Simulation summary

C8H5ClAs4 [No. 2] | r2SCAN+D4 | hole mass (harmonic mean over directions) 2.396 m_e
lanthanum monogermanide [No. 194], initial structure: wurtzite | BEEF-vdW | computed band gap 0.00 eV; vs measured: LaGe (Pnma): band gap = 0 eV (a metal, no gap)
KB3S5 [No. 1] | PET-OMat-S (machine-learned potential) | bulk modulus 21 GPa
CH7P7O4 [Pc] | HSE06+D3 | volume 14.8 Å³/atom
Rh-Ag-Cu-Al compound RhAgCu5Al [No. 25], +2.25% [010]/[001] shear strain | PBEsol+DMFT | largest lasting moment of a d shell in the paramagnet 0.099 μB | largest instantaneous moment of a d shell 1.117 μB | mass enhancement of the quasiparticles 1.087
C6H15N3O7 [No. 4], at 0.5 gigapascals | HSE06+D3(BJ) | computed smallest direct gap 5.465 eV
Mg8SeTe7 [Pmm2], +3% uniaxial strain along [010] | mTASK | hole mass (harmonic mean over directions) 0.602 m_e
sodium gallium chloride (Na4GaCl5) [No. 12] | HSE06 | volume 23.8 Å³/atom